Calculated properties

Hf3Zr4Sc5Co2Bi4 (#38) by r²SCAN+rVV10 → atomic volume 21.6 Å³ per atom
magnesium sulfide (#136) by GGA-PBEsol → atomic volume 23.5 Å³ per atom; vs experiment: MgS (Fm-3m): volume = 17.61 Å³/atom (diffraction)
BaPbMgN6Ge6O6 (#146) by r²SCAN → atomic volume 15.0 Å³ per atom
Ru4Co5 (I4/mmm) by r²SCAN → atomic volume 12.2 Å³ per atom
Y4RhNi (#15) by PET-OMat-S (machine-learned potential) → atomic volume 24.9 Å³ per atom
Cd4HgS2Se3 (#8) by Stillinger-Weber (force field) → atomic volume 26.6 Å³ per atom
CoAl2TeO8 (#65) by GGA-PBEsol → atomic volume 9.5 Å³ per atom
Y2Pd5PtSi (#8) by GGA-PBEsol → atomic volume 17.1 Å³ per atom
Sr2HfBiO6 (P21/c) by r²SCAN → atomic volume 14.6 Å³ per atom
Hf6Nb6Sn3Si (R-3) by r²SCAN → atomic volume 19.6 Å³ per atom
NbCoAs (#62) by PET-MAD-S 1.6 (machine-learned potential) → atomic volume 13.8 Å³ per atom
NaCl-type zinc selenide by HISS → atomic volume 18.7 Å³ per atom; vs experiment: ZnSe (F-43m): volume = 22.76 Å³/atom (diffraction)
RhNi2Al3 (P4/mmm) by MACE-MPA-0 (machine-learned potential) → atomic volume 12.5 Å³ per atom
PdAu5 (#10) by GGA-PBEsol → atomic volume 16.5 Å³ per atom
La2Rh2Zn (#15) by r²SCAN+D3(BJ) → atomic volume 21.6 Å³ per atom
Cu4Al3 (#146) by SOGGA → atomic volume 12.7 Å³ per atom
Ti2Nb3MoSi2 (#5) by r²SCAN → atomic volume 15.8 Å³ per atom
NbPd3 (#194) by PET-OMat-S (machine-learned potential) → atomic volume 15.6 Å³ per atom; vs experiment: NbPd3 (I4/mmm): volume = 15.01 Å³/atom (diffraction)
ZnCdHg3STe4 (Cm) by Stillinger-Weber (force field) → atomic volume 30.6 Å³ per atom
HfV3In2C2 (#156) by PET-MAD-S 1.6 (machine-learned potential) → atomic volume 14.4 Å³ per atom
D022 niobium trialuminide by MACE-MPA-0 (machine-learned potential) → atomic volume 15.5 Å³ per atom
TiWSi (#62) by r²SCAN → atomic volume 15.2 Å³ per atom
NaLi2Ca6N3Se3 (#12) by r²SCAN → atomic volume 19.1 Å³ per atom
InAl4As3Sb2 (#8) by PET-OMat-S+D3(BJ) (machine-learned potential) → atomic volume 26.2 Å³ per atom
HfZrVTe6 (Cm) by rVV10 → atomic volume 29.9 Å³ per atom
Y2ScInN (#123) by r²SCAN → atomic volume 20.8 Å³ per atom
Sr2TiRuO6 (#225) by r²SCAN → atomic volume 12.0 Å³ per atom
BaCu2GaS4 (#121) by r²SCAN → atomic volume 21.1 Å³ per atom
SnPb5S3TeSe2 (#8) by PET-OMat-S (machine-learned potential) → atomic volume 29.3 Å³ per atom
GaScO3 (#161) by MACE-MPA-0 (machine-learned potential) → atomic volume 11.0 Å³ per atom
CoPt3Cu3 (#160) by r²SCAN → atomic volume 13.4 Å³ per atom
Sn2S2SeTe (#6) by rev-vdW-DF2 → atomic volume 26.1 Å³ per atom